[DFT (r2SCAN)] MgCuZn in #74: V/N = 15 Å³ per atom
[HSEsol] zinc-blende CuBr: V/N = 22 Å³ per atom [experimental value: volume 23.03 Å³/atom (diffraction)]
[DFT (PBE)] LaUSe2 in R-3m: V/N = 26 Å³ per atom
[DFT (PBE)] TiFeRu2 in Fm-3m: V/N = 14 Å³ per atom
[DFT (r2SCAN)] Re2OsIrB2 in #156, NSP calculation: V/N = 12 Å³ per atom
[DFT (r2SCAN)] Th6Ni5Bi5Sb3 in #160: V/N = 29 Å³ per atom
[DFT (PBE)] Rb4Fe2S5 in #2: V/N = 31 Å³ per atom
[DFT (r2SCAN)] CsK4I5 in #51: V/N = 56 Å³ per atom
[r2SCAN+rVV10] MgH2F4 in P21/c: V/N = 9 Å³ per atom
[DFT (r2SCAN)] Cs3AgSn4 in #44: V/N = 45 Å³ per atom
[r2SCAN+U] FeUO4 in I41/amd: V/N = 13 Å³ per atom [experimental value: FeUO4 (Pbcn): volume 12.42 Å³/atom (diffraction)]
[hybrid DFT (HSE06)] Ba2SrMoO6 in I4/m: V/N = 16 Å³ per atom
[DFT (r2SCAN)] In6ReO12 in #148: V/N = 12 Å³ per atom
[r2SCAN+rVV10] Li2GeVO5 in #129: V/N = 10 Å³ per atom
[DFT (r2SCAN)] Ba4Mn3NbO12 in R-3m: V/N = 13 Å³ per atom
[DFT (r2SCAN)] Na2C2 in I41/amd: V/N = 25 Å³ per atom [experimental value: Na2C2 (I41/acd): volume 18.29 Å³/atom (diffraction)]
[DFT (r2SCAN)] Co2Ni2Be3P in P-4m2: V/N = 9 Å³ per atom
[r2SCAN+U] Cd2NiWO6 in #148: V/N = 11 Å³ per atom
[DFT (PBE)] TlAgI4 in #5: V/N = 66 Å³ per atom
[DFT (r2SCAN)] Li6Zn5O8 in #1: V/N = 10 Å³ per atom
[r2SCANh] FeO in #12: V/N = 11 Å³ per atom [experimental value: FeO (R-3m): volume 10.04 Å³/atom (12 K, diffraction)]
[r2SCAN+rVV10] K2Te3 in #62: V/N = 37 Å³ per atom [experimental value: volume 37.70 Å³/atom (diffraction)]
[DFT (r2SCAN)] CaEu2WO6 in C2/m: V/N = 14 Å³ per atom
[DFT (r2SCAN)] YMn3Co2 in #65: V/N = 15 Å³ per atom
[r2SCAN+rVV10] KAg4Br5 in #20: V/N = 25 Å³ per atom
[DFT (PBE)] westerveldite (FeAs): V/N = 14 Å³ per atom [experimental value: volume 13.82 Å³/atom (diffraction)]
[hybrid DFT (HSE06)] LiMgAlF6 in #149: V/N = 11 Å³ per atom
[r2SCAN+rVV10] Pb2OI2 in #72: V/N = 32 Å³ per atom
[r2SCAN0] Tl2HfF6 in P-3m1: V/N = 17 Å³ per atom
[hybrid DFT (HSE06)] TlVCl3 in #221: V/N = 25 Å³ per atom
[DFT (PBE)] K2CaBi3 in #194: V/N = 36 Å³ per atom
[DFT (r2SCAN)] MgNiRh2B in #127: V/N = 12 Å³ per atom